DFT results

At the PBEsol level, Ba₂ScBiSn₂O₉ (Cmmm) shows an electron band mass of 0.57 m_e.

According to PBEsol+DMFT, V2TeSe6 (P-31m) (on the lattice of Sn2TeSe6) has a max. long-lived d moment (PM state) of 1.473 μB, a max. d-shell μ_inst of 2.152 μB and a quasiparticle mass enhancement 1/Z of 2.651.

At the rev-vdW-DF2 level, VS2 (P-3m1) (on the lattice of SeS2) shows a mean density of states in a window of roughly ±0.2 eV centred on E_F of 0.836 states/eV per atom, an average v_F of 1.336 10⁵ m/s, a spin polarization around the Fermi energy of 89.97 % and a largest local spin magnetic moment μ_spin of 1.166 μB.

According to r2SCAN+rVV10, C₆H₃Cl₃ (C2/c) ((001) biaxial strain, ε = -2.4%) has an electron band mass of 3.09 m_e.

At the OFR2 level, CoPt2Cu3 (Pmmm) shows a cell volume per atom of 12.6 Å3/atom.

At the PET-OMat-S (machine-learned potential) level, Co6PtPd (Fm-3m) shows an incompressibility of 156 GPa.

According to PET-OMat-S (machine-learned potential), Mn₃Fe₂Co₂ (Fmmm) has a G_VRH of 65.71 GPa, a Young's modulus (Voigt–Reuss–Hill average) of 175.6 GPa, a Poisson's ratio (Voigt–Reuss–Hill average) of 0.336, an aggregate compressional wave velocity V_P of 5.667 km s⁻¹, a S-wave velocity of the polycrystalline material of 2.814 km s⁻¹ and a θ_D^el of 419.3 K.

According to MACE-MPA-0 (machine-learned potential), Y₆NbS₁₂ (R3̄) has an incompressibility of 58 GPa.

According to HSE06, YFeCd₅ (P4/mmm) ((110)-plane biaxial strain: +1.6%, cell clamped out of plane) (remark: not the ground state) has a computed band gap of 0.00 eV.

According to rev-vdW-DF2, AsSe (P6₃/mmc) (at 4.5 GPa) has an average v_F of 5.541 10⁵ m/s and an enthalpy with the Cmc21 phase taken as zero of 294.9 meV atom⁻¹.

At the MGGAC level, Nb2Co7 (C2/m) shows a computed band gap of 0.00 eV.

According to r2SCAN, Sr₂UZnO₆ (Fm3̄m) has a Poisson's ratio (Voigt–Reuss–Hill average) of 0.327, an aggregate compressional wave velocity V_P of 5.387 km s⁻¹, a S-wave velocity of the polycrystalline material of 2.733 km s⁻¹ and a θ_D^el of 378.4 K.

At the PBEsol level, anosovite-type Ta₃N₅ (under uniaxial strain of +1.5% in the [001] direction) shows a cell volume per atom of 12.8 Å3/atom. Experimentally, unstrained Ta3N5 (Cmcm) has a volume of 12.82 Å³/atom (diffraction).

At the r2SCAN level, MgBi₂O₆ (P3̄1m) shows a computed lowest direct band-gap energy E_dir of 0.779 eV. Experimentally, MgBi2O6 (trirutile, P42/mnm) has a band gap of 1.66 eV (powder, UV-Vis diffuse reflectance).

According to PBEsol+SOC, IrCo₂PtSi₄ (Pmmm) has a net spin moment of 0.14 μ_B/atom.

At the PET-OMat-S (machine-learned potential) level, Ni₆HfGe₄ (P6̄m2) (remark: without LO-TO splitting) shows a highest phonon wavenumber at q = 0 (without LO–TO splitting) of 302 cm⁻¹.

At the PET-MAD-S 1.6 (machine-learned potential) level, LaCuIn (P63/mmc) (remark: without LO-TO splitting) shows a highest phonon wavenumber at q = 0 (without LO–TO splitting) of 172 cm⁻¹.

According to HSE06, CsNiBr₃ (P6₃/mmc) has a computed band gap of 3.36 eV.

According to HSE06, HgSe (P6₃/mmc) has a mean density of states in a window of roughly ±0.2 eV centred on E_F of 0.077 states/eV per atom.

According to vdW-DF3-opt2, C₂H₆Zn (P2₁/c) has a computed band gap of 4.14 eV.

According to r2SCAN, TiCo7 (Fm-3m) (remark: doubtful) has a net spin moment of 1.31 μ_B/atom.

At the MACE-MPA-0 (machine-learned potential) level, Be2ZnCd5S8 (C2) shows a cell volume per atom of 21.8 Å3/atom.

At the PBEsol level, CaAsP₂ (P1̄) (remark: doubtful: it relaxed to a cell whose proportions differ from the given one's by over 8%) shows a hole effective mass m_h* harmonically averaged over directions of 0.359 m_e, a G_VRH of 30.99 GPa, a Young's modulus (Voigt–Reuss–Hill average) of 78.22 GPa, a Poisson's ratio (Voigt–Reuss–Hill average) of 0.262 and an aggregate compressional wave velocity V_P of 5.216 km s⁻¹.

At the rev-vdW-DF2 level, CdSn₂ZnO₄ (Imm2) shows a cell volume per atom of 17.1 Å3/atom.